Calculated properties

Crystal	Space group	Case	Method	Remark	Result	observed
AsSn	-	P dopant on an As site in a sheet, 1 in 18	mBEEF	-	theoretical largest gap near EF 1.504 eV; theoretical electronic gap between occupied and empty levels 1.504 eV	-
AsCd3I3	Pm, No. 6	Ge dopant on an As site, 1 in 4	DFT-HSE06	doubtful: a hybrid seldom loses a moment, so this one has probably kept a false state from its start	theoretical largest gap near EF 0.969 eV; theoretical electronic gap between occupied and empty levels 0.000 eV; total magnetic moment per cell 0.000 Bohr magnetons; maximum local spin moment 0.000 Bohr magnetons	-
CdMgTe2	Pmn2_1, No. 31	neutral Mg-on-Cd antisite, 32-atom cell	DFT (LDA)	-	theoretical largest gap near EF 1.336 eV; theoretical electronic gap between occupied and empty levels 1.336 eV	-
O4SiZn2	I-42d, No. 122	Mn dopant on a Si site, 1 in 4	DFT-HSE06	doubtful	theoretical largest gap near EF 2.005 eV	undoped O4SiZn2 (willemite, R-3): band gap 5.4 eV
SSe3W2	P3m1, No. 156	neutral Se-on-S antisite (site 2 of 2), 48-atom cell	GW (G0W0@r²SCAN)	-	theoretical largest gap near EF 1.187 eV; theoretical electronic gap between occupied and empty levels 1.187 eV	-
Pb4S3Te	Cmmm, No. 65	As dopant on a S site (site 2 of 2), 1 in 12	r²SCAN0	-	theoretical largest gap near EF 0.688 eV; theoretical electronic gap between occupied and empty levels 0.000 eV	-
ScInF4	C2/c	-	DFT-PBEsol	-	theoretical largest gap near EF 2.770 eV; theoretical electronic gap between occupied and empty levels 2.770 eV	-
CMgN2	R-3m, No. 166	Mo dopant on a Mg site, 1 in 13	DFT-HSE06	-	theoretical largest gap near EF 1.510 eV; theoretical electronic gap between occupied and empty levels 1.297 eV; total magnetic moment per cell 2 Bohr magnetons; maximum local spin moment 1.704 Bohr magnetons	-
MgSe2TeZn2	P2_1, No. 4	neutral missing Te atom, 24-atom cell	HSE06@PBE	-	theoretical largest gap near EF 1.916 eV; theoretical electronic gap between occupied and empty levels 1.916 eV	-
alpha-Li2O	-	Cd dopant on a Li site, 3.85% Cd	MVS	doubtful: the cells may differ in a second way, such as a distortion that only some of them made, so their differences needn't come from the stated change	theoretical largest gap near EF 2.928 eV; theoretical electronic gap between occupied and empty levels 0.478 eV	undoped Li2O (Fm-3m): band gap 8.0 eV
Ga3NP2	Imm2, No. 44	Sb dopant on a P site, 1 in 10	DFT-r2SCAN	-	theoretical largest gap near EF 0.376 eV; theoretical electronic gap between occupied and empty levels 0.376 eV	-
Cd5MgS2Se4	R3, No. 146	As dopant on a Se site (next to 3 Cd and 1 Mg), 1 in 8	DD-RSH-CAM	-	theoretical largest gap near EF 1.084 eV; theoretical electronic gap between occupied and empty levels 1.084 eV; total magnetic moment per cell 1 Bohr magnetons; maximum local spin moment 0.425 Bohr magnetons	-
Ba2MnO3	C2/c, No. 15	S dopant on an O site (site 2 of 4), 1 in 12	MGGAC	not the ground state	theoretical largest gap near EF 1.711 eV; theoretical electronic gap between occupied and empty levels 1.711 eV	-
As2FeO6Sr2	C2/m, No. 12	neutral O self-interstitial, 33-atom cell	HISS	doubtful	theoretical largest gap near EF 4.079 eV	-
MnO4Ti	P2_1/c, No. 14	N dopant on an O site (next to 1 Mn and 2 Ti), 1 in 24	DFT-HSE06	-	theoretical largest gap near EF 2.186 eV; theoretical electronic gap between occupied and empty levels 2.186 eV; total magnetic moment per cell 1 Bohr magnetons; maximum local spin moment 2.704 Bohr magnetons	-
ilmenite NiTiO3	R-3	Mo substituting for Ti, 25% Mo	DFT-HSE06	not the ground state; doubtful	theoretical largest gap near EF 1.520 eV; theoretical electronic gap between occupied and empty levels 1.520 eV; total magnetic moment per cell 6 Bohr magnetons; maximum local spin moment 1.708 Bohr magnetons	-
Cd5Se2Te3	Imm2	-	rev-vdW-DF2	-	theoretical largest gap near EF 0.313 eV; theoretical electronic gap between occupied and empty levels 0.313 eV	CdSe0.4Te0.6 (alloy): band gap 1.32 eV (minimum of gap versus composition)
Al2MgO4 spinel	Fd-3m, No. 227	Zn dopant on a Mg site, 1 in 8	DFT-r2SCAN	-	theoretical largest gap near EF 5.907 eV; theoretical electronic gap between occupied and empty levels 5.907 eV	-
LiSr2AgO4	P4/mmm	neutral O interstitial, 32-atom cell	DFT-HSE06	-	theoretical largest gap near EF 2.248 eV; theoretical electronic gap between occupied and empty levels 2.248 eV	-
GeSb2Te4	R3m, No. 160	-	DFT-HSE06	-	theoretical largest gap near EF 0.422 eV; theoretical electronic gap between occupied and empty levels 0.422 eV	-
orthorhombic GeN2Zn	-	-	DFT-r2SCAN	-	theoretical largest gap near EF 2.264 eV; theoretical electronic gap between occupied and empty levels 2.264 eV	band gap 3.4 eV (photoluminescence)
Rb2Zn3O4	C2/c	-	RS-DDH	-	theoretical largest gap near EF 4.084 eV; theoretical electronic gap between occupied and empty levels 4.084 eV	-
Mg7ZnO8	Pmmm	P substituting for O (site 1 of 4), 1 in 16	r²SCAN0	doubtful: a hybrid seldom loses a moment, so this one has probably kept a false state from its start	theoretical largest gap near EF 3.341 eV; theoretical electronic gap between occupied and empty levels 0.000 eV; total magnetic moment per cell 0.000 Bohr magnetons; maximum local spin moment 0.000 Bohr magnetons	-
GeSi13	C2, No. 5	-	DFT-HSE06	-	theoretical largest gap near EF 1.107 eV; theoretical electronic gap between occupied and empty levels 1.107 eV	-
ilmenite-type O3SnZn	-	Ta dopant on a Zn site, 1 in 8	DFT-HSE06	-	theoretical largest gap near EF 1.837 eV; theoretical electronic gap between occupied and empty levels 0.000 eV	undoped O3SnZn (R-3): optical gap 3.7 eV (at an unstated temperature, by optical absorption)
double perovskite InO6SbSr2	-	Cl dopant on an O site (site 3 of 3), 1 in 24	DFT-HSE06	-	theoretical largest gap near EF 2.919 eV; theoretical electronic gap between occupied and empty levels 0.000 eV	undoped InO6SbSr2 (P21/c): band gap 4.2 eV (powder, diffuse reflectance)
FePS	P21/c	Si substituting for P, 6.25% Si	DFT-HSE06	-	theoretical largest gap near EF 0.910 eV; theoretical electronic gap between occupied and empty levels 0.000 eV	undoped FePS (arsenopyrite type, P21/c): band gap 0.25 eV (ceramic, thermal gap, from data above 500 K, resistivity versus temperature)
ZnTe	F-43m	Cl substituting for Te, 12.5% Cl	WC	-	theoretical largest gap near EF 0.466 eV; theoretical electronic gap between occupied and empty levels 0.000 eV	undoped ZnTe (F-43m): band gap 2.3 eV (300 K)
Mo3Se10W2	-	Te dopant on a Se site (site 2 of 5) in a sheet, 1 in 20	HISS	-	theoretical largest gap near EF 1.980 eV; theoretical electronic gap between occupied and empty levels 1.980 eV	-
La2MgO6Ti	C2/m, No. 12	F dopant on an O site (5-fold site), 1 in 18	DFT-HSE06	-	theoretical largest gap near EF 4.220 eV; theoretical electronic gap between occupied and empty levels 0.000 eV; total magnetic moment per cell 1 Bohr magnetons; maximum local spin moment 0.329 Bohr magnetons	-
B-O5V2	C2/c, No. 15	Pb dopant on a vanadium site, 1 in 8	LMBJ	-	theoretical largest gap near EF 2.404 eV; theoretical electronic gap between occupied and empty levels 0.000 eV	O5V2 (phase not stated): optical gap 2.2 eV (undoped)
Br2F4Rb2Se	I4/mmm, No. 139	-	DFT-HSE06	-	theoretical largest gap near EF 2.791 eV; theoretical electronic gap between occupied and empty levels 2.791 eV	-